Calculated properties

crystal; space group; functional; result; experiment
B2 TiRu; -; MACE-MPA-0 (machine-learned potential); cell volume per atom 14.6 Å³ per atom; volume = 14.42 Å³/atom (diffraction)
Ru2CoPt4Cu; P4/mmm; DFT-LDA; magnetic moment per atom 0.38 μB per atom; -
Bi2S3; P21/m; r²SCAN; cell volume per atom 29.3 Å³ per atom; Bi2S3 (Pnma): volume = 25.36 Å³/atom (diffraction)
Hf8NiCu3; P4/mmm; HSE; density of electronic states g(E) within roughly 0.4 eV on either side of the Fermi level 0.439 states/eV per atom; -